Calculated properties

- Fe9O10 (space group P-1, #2), double counting: fixed, bands: pbesol, kelvin: 600, wavelength: 633: PBEsol+DMFT at 600 K with no U on the anions and a fixed double counting (remark: as a metal, which may be false) paramagnetic gap from the DMFT optics calculation 0.0 eV, DMFT-calculated reflectivity R at λ = 633 nm 25 %, α(633 nm) from DMFT 23.3 per μm, DMFT optical spectral weight below 0.5 eV relative to band theory 13 %, DMFT-calculated solar-weighted absorptance of the optically smooth metal 72 %, daylight transmittance of a 10 nm film of the metal from dynamical mean-field theory 60 %
- Pr3Mg2Ga9 (space group Immm, #71): Meep, on r2SCAN wire-grid polarizer extinction ratio at 248 nm 23.1 dB, wire grid polarizer transmission (248 nm) 54 %
- Sc2ZnN (space group P6_3/mmc, #194): r²SCAN elastic shear modulus 54 GPa, elastic modulus (E) 138 GPa
- Pd3Zn (space group P4/mmm, #123): r²SCAN plasma frequency anisotropy ω_p,mid/ω_p,max along the principal axes 1, solar absorptance of a flat surface 34 %, visible light transmission (VLT) at 10 nm film thickness 27 %, plasmonic FOM (−Re ε/Im ε) at 532 nm 0.44, reflectance at 532 nm 58 %, reflectance contrast between polarisations at 532 nm 3 points
- clinokurchatovite CaMgB2O5, gap: HSE06, wavelength: 589, thickness: 500: r²SCAN calculated Kane parameter E_p for the transition across the lowest direct bandgap 0.33 eV
- AgCuZnSnSe4 (space group I-4, #82): HSE06 calculated smallest direct gap 0.88 eV, calculated density 5.58 g/cm3, energy relative to the most stable decomposition products 11 meV atom⁻¹; vs expt.: AgCuZnSnSe4 (alloy, I-4): band gap = 1.12 eV (film)
- Os2TaAl(110) surface (space group Fm-3m, #225): r²SCAN E_surf 3.14 J/m^2
- ScGaO3 (space group C2/m): r2SCAN, harmonic frequency of the lowest-lying optic mode at the Brillouin-zone centre (r²SCAN, imaginary taken as negative) 95 cm⁻¹, highest Γ-point phonon frequency without LO-TO splitting (r2SCAN) 742 cm⁻¹, DFT (r2SCAN) frequency of the lowest-lying period-doubling lattice mode (imaginary taken as negative) 67 cm⁻¹, r²SCAN minimum phonon frequency (negative if imaginary, otherwise set to 0) 0 cm⁻¹, phonon cutoff frequency from r2SCAN 799 cm⁻¹, centre of gravity of the r²SCAN vibrational density of states 384 cm⁻¹
- BaCd2O3 (space group Imm2, #44), carriers: electrons: HSE06 m_e* (HSE06, lightest direction) 0.27 m_0, HSE06 electron effective mass along the heaviest direction 0.31 m_0, assured electron density-of-states effective mass (HSE06) 0.29 m_0, HSE06 Fermi surface complexity factor for electrons 1, assured electron complexity factor (HSE06) 1, minimum vertical separation between the two lowest conduction bands near the CBM (HSE06, up to 5 eV) 3.41 eV
- CaLaCrTiO6 (space group Cm, #8): HSE06, on the structure from r2SCAN, of the electrons alone, at long wavelengths refractive index 2.231, birefringence Δn 0.027
- GaAlSb2 (space group R3m, #160): HSE06 calculated smallest direct gap 1.05 eV
- Ba2Sr2CaTi5O15(111) surface (space group Amm2, #38): r²SCAN E_surf 1.22 J/m^2
- Ti3InC4 (space group Pm-3m), (221) surface: r²SCAN E_surf 0.98 J/m^2
- Nb3Mo2Ru (space group Cmmm, #65): r²SCAN bulk modulus 234 GPa
- Tb2Ge2O7 (space group Fd-3m): r²SCAN atomic volume 11.2 Å³ per atom; vs expt.: Tb2Ge2O7 (P41212): volume = 13.32 Å³/atom (diffraction)
- SrCuSF (space group P4/nmm, #129): r2SCAN+rVV10 heat of formation -2.34 eV/atom
- Ba6Rh2Ag (space group P-31m, #162): r2SCAN+rVV10 atomic volume 43.5 Å³ per atom
- GaAlTe3 (space group Cc): r²SCAN calculated density 4.90 g/cm3, energy relative to the most stable decomposition products 12 meV atom⁻¹, E_coh per atom 3.12 eV/atom
- SiSe2 (space group P4_2/nmc, #137): PBEsol, with HSE06's band energies acoustic-phonon share of the inverse hole mobility 1/μ_h (nearest 5%) 5 %, hole transport lifetime τ_tr 9 fs, μ_h along c (tetragonal, trigonal or hexagonal) 0.0 cm² V⁻¹ s⁻¹, hole mobility along the highest-mobility axis (full matrix elements) 28 cm² V⁻¹ s⁻¹, absolute value of the Seebeck coefficient S at p = 10¹⁸ cm⁻³ (p-type, same model) 620 μV K⁻¹, density of states effective mass m*_d of holes from HSE06 bands 4.90 m_0
- NaCu2Te2(10-12) surface (space group P-3m1, #164): r2SCAN+rVV10 E_surf 0.46 J/m^2
- Pb2YSbO6 (space group C2/c, #15): HSE06 atomic volume 14.5 Å³ per atom; vs expt.: volume = 14.33 Å³/atom (300 K, diffraction)
- HfMoN2 (space group Pnma), temperature: 300, mass of: Hf, mass: 88.9: Boltzmann equation in r2SCAN, with Hf's mass set to 88.9 r²SCAN BTE mode-averaged phonon linewidth normalized by frequency at 300 K with mass substitution on one element 0.88 %, coherence fraction κ_C/(κ_P + κ_C) at 300 K from r2SCAN BTE calculations with one element's mass modified 1.51 %, four-phonon scattering fraction for heat-carrying modes at 300 K from the Boltzmann transport equation with r2SCAN and an altered atomic mass for one element 2.6 %, phonon mean free path at 50% cumulative lattice thermal conductivity at 300 K (BTE, r2SCAN, one element's mass changed) 42.3 nm
- NiRh6Ga5 (space group Immm): r²SCAN calculated density 10.64 g/cm3, energy relative to the most stable decomposition products -9 meV atom⁻¹, E_coh per atom 4.94 eV/atom, DOS at E_F 0.26 per eV per atom
- chalcopyrite BeSiAs2 (space group I-42d, #122): DD-r2SCANH with spin-orbit coupling minimum direct energy gap less the fundamental gap with the dielectric-dependent hybrid DD-r²SCANH 0.02 eV